First-principles data

Within Boltzmann equation in r²SCAN+rVV10, MoS2Se2W in No. 6 (temperature: 300) is found to have an average lattice thermal conductivity at 300 K from the Boltzmann transport equation with r2SCAN of 40.75 W m⁻¹ K⁻¹, a vdW-corrected r2SCAN phonon thermal conductivity κph in the direction of poorest heat conduction at 300 K of 2.78 W m⁻¹ K⁻¹ and an anisotropy factor κ_lat(max)/κ_lat(min) at T = 300 K from the BTE with the r2SCAN meta-GGA of 24.35. Within r2SCAN, the (001) face of CaIrO3 in No. 62 is found to have a surface energy γ of 1.50 J/m^2. Within Meep, on r²SCAN with the gap of HSE06, Ba4BrI3K8SSe11Y4 in No. 11 (gap: HSE06, wavelength: 193, period: 100, width: 30, height: 150) (remark: a lower bound) is found to have a wire-grid extinction ratio (ER) at λ = 193 nm of 64.4 dB. Within r2SCAN, B8MoNb3 in No. 191 is found to have a ρ of 7.00 g/cc, a decomposition energy ΔEd (compound minus competing phases) of 55 meV/atom, a cohesive energy (E_coh) of 6.84 eV/atom and a DOS at EF of 0.32 per eV per atom. Within r²SCAN+U, Fe2O5P in No. 15 is found to have an E_f of -2.08 eV/atom. Within Boltzmann equation in PET-MAD, on a structure that the potential relaxed and DFT didn't, Sn2GeSi in I-42d (temperature: 300) is found to have a wave-like tunneling fraction of κL at 300 K from the Boltzmann transport equation with a machine learning potential of 0.46 %, a relative contribution of four-phonon processes to the scattering of heat-carrying modes at 300 K, from the Boltzmann transport equation with a machine-learned potential of 24.2 %, a MFP below which phonons contribute 50% of κ_lat at 300 K (ML potential, BTE) of 901.5 nm, a phonon thermal conductivity along a at 300 K from the BTE with MLIP force constants of 34.67 W m⁻¹ K⁻¹, a BTE-calculated LTC along the b axis at 300 K using a machine-learning force field (MLFF) of 34.67 W m⁻¹ K⁻¹ and a κL,c(300 K) from MLIP + phonon BTE of 32.64 W m⁻¹ K⁻¹. BaLaNbO6V in No. 12 was studied in r2SCAN, where its max. atomic moment equals 1.85 μ_B, its volume magnetization μ0M equals 0.00 T and its E(lowest non-FM order) − E(FM) equals -97 meV per magnetic atom. Within r2SCAN, the (001) face of chalcopyrite BeP2Sn is found to have a surface energy γ of 1.05 J/m^2. LaAsSe in Pnma was studied in r²SCAN+rVV10, where its E_f equals -1.80 eV/atom. Within HSE06, GdO2SeY in No. 156 is found to have a calculated direct gap Eg^dir of 3.38 eV. SrC6F in P-3m1 was studied in r2SCAN, where its total magnetic moment per atom equals 0.00 μB per atom. Within r2SCAN, Ru2ScTi in No. 123 (spin-orbit: if heavy) is found to have an electrical resistivity due to phonon scattering at 300 K in the direction of highest conductivity (r²SCAN plus any spin-orbit coupling correction) of 4.74 μΩ·cm, a r2SCAN electrical resistivity anisotropy ratio (max/min, including any SOC correction) of 1.11, a ρph(77 K) from Ziman's formula (r2SCAN, with any SOC correction) of 0.62 μΩ·cm, a (1/ρ)(dρ/dT) of the phonon-limited resistivity at 300 K in r2SCAN with any SOC correction of 0.378 % per K, a Drude momentum relaxation time of electrons at 300 K in r2SCAN, with any spin-orbit coupling correction included of 27.8 fs and an unscreened free-carrier plasma energy (r2SCAN meta-GGA, any SOC correction included) of 6.00 eV. Within HSE06, with r²SCAN's spin-orbit correction, PdSi3P4 in I-42m (wavelength: 630, thickness: 600, diameter: 10, bias: 0.5, gap: HSE06, bands: semilocal) is found to have a calculated energy gap of the photodiode's absorbing layer of 0.90 eV. Li2W4O8I3Br7 in P-1 was studied in r²SCAN+rVV10, where its phonon mean free path at which the normalized cumulative κL reaches 0.5 (BTE with r2SCAN, T = 300 K) equals 7.9 nm, its mean κ_lat at 300 K with no phonon–isotope scattering (r2SCAN phonon BTE) equals 2.59 W m⁻¹ K⁻¹, its τ_4ph⁻¹/τ_tot⁻¹ for heat-carrying modes (r2SCAN-BTE, T = 300 K) equals 12.0 % and its phonon thermal conductivity κph in the direction where it is highest, from the Boltzmann equation with r2SCAN at 300 K equals 3.85 W m⁻¹ K⁻¹. Within r²SCAN+rVV10, CMgN2 in No. 166 is found to have a B0 of 109 GPa. GeLiMg4Pd4Sb3 in No. 160 was studied in PBEsol, where its atomic volume equals 18.8 A^3/atom. Ga4GeSe4 in No. 82 was studied in r²SCAN+rVV10, where its total magnetic moment per atom equals 0.00 μB per atom. Within r²SCAN, of the electrons alone, at long wavelengths, Al2B2O7Sr in No. 149 is found to have a birefringence of 0.066 and an index of refraction (n) of 1.537. Within HSE06, BeGa2SnAs4 in I-42m is found to have a calculated direct gap Eg^dir of 1.55 eV and a calculated band gap including spin-orbit coupling of 1.40 eV. Cu5SnTh in No. 62 was studied in r²SCAN+rVV10, where its modulus of rigidity (G) equals 53 GPa and its modulus of elasticity in tension equals 141 GPa. Within HSE06, Al2MgO10Ti3 in No. 8 is found to have a calculated direct gap Eg^dir of 4.47 eV. CaNi2Pr2 in No. 187 was studied in r2SCAN, where its B0 equals 35 GPa. The (212) face of MnNi2Pt in No. 123 was studied in r2SCAN, where its surface energy γ equals 2.18 J/m^2. PtO2 in P63mc was studied in HSE06+D3, where its calculated band gap equals 3.18 eV. In experiments on PtO2 (P-3m1), the band gap is 1.3 eV (film, optical).